Within PBE, monoclinic Na2O6IBr in #4 (remark: doubtful: it includes the strain energy of another functional's geometry) is found to have a formation energy of -0.73 eV/atom. monoclinic Al3InAs2Sb2 in #6 was studied in LDA, where its mean electron effective mass equals 0.15 m_e. Within HSE06@PBE, α-CdP2 is found to have a calculated band gap of 2.09 eV. Experimentally, CdP2 (P43212) has a band gap of 2.02 eV (single crystal, 293 K). the hexagonal AgLaO2(11-20) surface in #194 (7.7 Å slab) was studied in PBE, where its calculated smallest direct gap equals 2.453 eV. A neutral Mo-on-As antisite in MoGaAs in Fmm2 (under +0.8% of biaxial strain in the (110) plane, 27-atom cell) was studied in PBEsol, where its mean outward shift of the defect site's first shell of neighbours equals -0.006 Å and its largest shift of a host atom equals 0.060 Å. Within revPBE, the (001) surface of Ni2Cu3 in Immm (18.6 Å film) (remark: doubtful) is found to have a density of states within about 0.2 eV of the Fermi level of 0.826 states/eV per atom. A chlorine-on-boron substitution in hexagonal MgBC in #187 (dopant: Cl, 12.5%) was studied in PBEsol, where its density of states within about 0.4 eV of the Fermi level equals 0.271 states/eV per atom. Within PBE+D3(BJ), trigonal TeSe3 in #152 is found to have an elastic constant C44 of 34.34 GPa, an energy of mixing from Te and Se in the P3121 structure of 9.784 meV/atom, a Poisson's ratio (Hill average) of 0.264, a longitudinal speed of sound in a polycrystal of 2.962 km/s, a transverse speed of sound in a polycrystal of 1.677 km/s and an elastic Debye temperature of 186.2 K. Within PBEsol, a zinc-on-aluminum substitution (site 1 of 3) in rhombohedral Al3GaSb4 in #160 (dopant: Zn, 8.33%) is found to have a lattice constant a of 4.338 Å, a lattice constant c of 42.72 Å, a mean distance from the doped site to its 4 nearest neighbours of 2.608 Å and a change in volume per atom of -0.491 %. Within LDA, rhombohedral LaNaTe2 in #166 (remark: doubtful: it includes the strain energy of another functional's geometry) is found to have a formation energy of -1.34 eV/atom. A selenium-on-phosphorus substitution (site 3 of 3) in a sheet of SiP (1/18 substitution) was studied in PBE, where its lattice constant a equals 3.585 Å, its lattice constant b equals 20.41 Å, its height between the outermost atoms equals 4.759 Å, its mean distance from the doped site to its 3 nearest neighbours equals 2.418 Å and its change in area per atom equals 0.724 %. the monoclinic Rh3LiNa2O6(010) surface in #12 (14.1 Å slab) was studied in r²SCAN+D3(BJ)-ATM, where its ionization energy equals 3.62 eV. orthorhombic NbBiSe4 in #31 was studied in PBE+D3(BJ), where its calculated band gap equals 0.00 eV. Within PW91, a neutral gold antisite on the platinum site (11-fold site) in orthorhombic AlAuPt10P2 in #47 (28-atom supercell, elemental reference states) (remark: doubtful: it includes the strain energy of another functional's geometry) is found to have a formation energy of 0.77 eV. Within PBE, orthorhombic BiAgK2 in #63 is found to have a volume of 37.1 Å³/atom. As measured, BiAgK2 (C2221) has a volume of 35.01 Å³/atom (diffraction). Within PBEsol, the orthorhombic AgCoFe2(110) surface in #47 (8.6 Å slab) is found to have a density of states within about 0.2 eV of the Fermi level of 1.069 states/eV per atom, a spin polarisation near the Fermi level of -71.25 % and a largest spin moment on one atom of 2.795 μB.